{"formula": "C2N2Se", "sg": "Cmce, orthorhombic", "xc": "r2SCAN+rVV10", "crystal density [g/cc]": 2.16, "decomposition energy ΔEd (compound minus competing phases) [meV/atom]": 731, "cohesive energy [eV per atom]": 4.83}
{"formula": "spinel CdIn2S4", "case": "(210) facet", "xc": "r2SCAN+rVV10", "E_surf [J m-2]": 0.75}
{"formula": "Pt2AlTe6", "sg": "P-31m, trigonal", "xc": "r2SCAN+D4", "crystal density [g/cc]": 8.20, "decomposition energy ΔEd (compound minus competing phases) [meV/atom]": 36, "total density of states (TDOS) at EF [per eV per atom]": 0.46}
{"formula": "CeFe2Al10", "sg": "Cmcm", "case": "(010) surface", "xc": "r²SCAN", "E_surf [J m-2]": 1.35}
{"formula": "YPdZn", "sg": "P-62m", "xc": "r²SCAN", "crystal density [g/cc]": 7.40, "decomposition energy ΔEd (compound minus competing phases) [meV/atom]": 13, "cohesive energy [eV per atom]": 3.99, "total density of states (TDOS) at EF [per eV per atom]": 0.72}
{"formula": "L12 TaRh3", "sg": "Pm-3m", "case": "(211) surface", "xc": "GGA-PBEsol", "E_vac − EF [eV]": 4.58}
{"formula": "NiAsS", "sg": "P213", "xc": "r²SCAN", "average volume per atom [Å^3/atom]": 15.2, "lab value": "volume 15.34 Å³/atom (diffraction)"}
{"formula": "CdZnS2", "sg": "P-4m2, tetragonal", "case": "Li substitutional on Zn", "xc": "the study of a defect (r2SCAN, against HSE06's band edges)", "formation energy of the dopant with the Fermi level at midgap [eV]": 0.13}
{"formula": "Na2ThSe3", "sg": "C2/m, monoclinic", "xc": "r²SCAN", "r2SCAN electronic dielectric constant": 5.13}
{"formula": "Ca4ZrN4", "sg": "P-1", "case": "Y on Ca's site", "xc": "the study of a defect (r2SCAN, against HSE06's band edges)", "defect formation energy for a midgap Fermi level, minimized over the allowed atomic chemical potentials [eV]": -0.10}
{"formula": "Y5SnTe5", "sg": "C2/m, monoclinic", "case": "(101) facet", "xc": "r2SCAN+rVV10", "E_vac − EF [eV]": 3.65}
{"formula": "bowieite (Rh2S3)", "case": "(100) facet", "xc": "r²SCAN", "E_surf [J m-2]": 0.83}
{"formula": "PbCd2Cl6", "sg": "P-31m", "xc": "r2SCAN+rVV10", "compression modulus [GPa]": 40}
{"formula": "Be16Si16BiAs31", "sg": "C2", "xc": "HSEsol", "total magnetic moment per atom [μ_B/atom]": 0.00}
{"formula": "rock salt CsI", "case": "(110) facet", "xc": "r2SCAN+rVV10", "E_surf [J m-2]": 0.19}
{"formula": "Sc5Te4", "sg": "I4/m, tetragonal", "xc": "GGA-PBEsol", "total magnetic moment per atom [μ_B/atom]": 0.00}
{"formula": "Nb6Cu7", "sg": "R-3m", "case": "(10-11) surface", "xc": "r²SCAN", "E_surf [J m-2]": 2.25}
{"formula": "Ba2YMn3O8", "sg": "P4/mmm", "xc": "r²SCAN", "crystal density [g/cc]": 6.18, "decomposition energy ΔEd (compound minus competing phases) [meV/atom]": 14, "cohesive energy [eV per atom]": 5.64, "total density of states (TDOS) at EF [per eV per atom]": 0.12}
{"formula": "NiS2O6F2", "sg": "P-3, trigonal", "xc": "r2SCAN+U+rVV10", "remark": "the magnetic order is undecided", "total magnetic moment per atom [μ_B/atom]": 0.18}
{"formula": "LiTeBr4", "sg": "P-1, triclinic", "xc": "r2SCAN+rVV10", "G-modulus [GPa]": 7, "modulus of elasticity [GPa]": 17}
{"formula": "Y2TeS2", "sg": "Immm, orthorhombic", "case": "(103) facet", "xc": "r2SCAN+rVV10", "E_surf [J m-2]": 0.63}
{"formula": "Sr2(O2)F2", "sg": "C2/m", "xc": "r²SCAN", "G-modulus [GPa]": 34, "modulus of elasticity [GPa]": 89}
{"formula": "hexagonal Pd2Ge", "sg": "P-62m", "xc": "revTPSS", "total magnetic moment per atom [μ_B/atom]": 0.00}
{"formula": "HfMn6Ge6", "sg": "P6/mmm, hexagonal", "xc": "r²SCAN", "G-modulus [GPa]": 103, "modulus of elasticity [GPa]": 251}
{"formula": "Mg4ZnSe5", "sg": "Cmc2_1, orthorhombic", "xc": "r2SCAN+rVV10", "crystal density [g/cc]": 3.66, "decomposition energy ΔEd (compound minus competing phases) [meV/atom]": 23, "cohesive energy [eV per atom]": 3.57}
{"formula": "KSi2P3", "sg": "C2/c, monoclinic", "case": "Al substitutional on Si", "xc": "the study of a defect (r2SCAN, against HSE06's band edges)", "defect formation energy for a midgap Fermi level, minimized over the allowed atomic chemical potentials [eV]": 0.54}
{"formula": "Ba6PtAu", "sg": "P-31c, trigonal", "xc": "r²SCAN", "average volume per atom [Å^3/atom]": 52.0}
{"formula": "Sc4Sn3", "sg": "I-43d, cubic", "xc": "r2SCAN+rVV10", "E_form [eV per atom]": -0.75}
{"formula": "Ba2CaO3", "sg": "P-3m1, trigonal", "case": "(10-12) facet", "xc": "the study of adsorption in HSE06+D4 (starting from r2SCAN's structures)", "energy change on hydrogen adsorption using the HSE06 hybrid functional with Grimme's D4 dispersion [eV]": 0.19}
{"formula": "Ba4Pt", "sg": "P2/m, monoclinic", "case": "neutral Pt vacancy, Pt-rich limit", "xc": "r2SCAN+rVV10", "formation enthalpy [eV]": 2.11}
{"formula": "HgCdSeS", "sg": "R3m", "case": "interstitial Li", "xc": "the study of a defect (r2SCAN, against HSE06's band edges)", "defect formation energy for a midgap Fermi level, minimized over the allowed atomic chemical potentials [eV]": -0.04, "energy to form the interstitial from its elemental reservoir at a mid-gap Fermi level [eV]": -2.00}
{"formula": "NiCd4In7Sn4As16", "sg": "I-4, tetragonal", "xc": "r2SCAN+rVV10", "G-modulus [GPa]": 26, "modulus of elasticity [GPa]": 68}